{"formula": "Cu2HgI4", "sg": "P-42m, #111", "case": "neutral I vacancy, 28-atom simulation cell", "xc": "hybrid DFT (HSE06)", "computed largest gap near EF [eV]": 1.591, "computed gap between the highest occupied and lowest unoccupied levels [eV]": 0.000, "experiment": "Cu2HgI4 (I-42m): band gap = 1.96 eV (film, optical measurement)"}